Simulation summary

* Ag2PtY3 (P4/mmm): r²SCAN calculated band gap 0.00 eV
* Os2YSi2 (I4/mmm): r²SCAN cell parameter a 4.168 Å, c 9.606 Å [measured: a = 4.135 Å (diffraction)]
* InGa3N2As2 (P3m1), (11-20) surface, 5.4 Å film: HSE06 calculated band gap 1.29 eV
* ordered In0.25Al0.75P0.75Sb0.25 (R3m), (11-20) slab, 6.1 Å film: r2SCAN+D3(BJ) ionisation energy 5.32 eV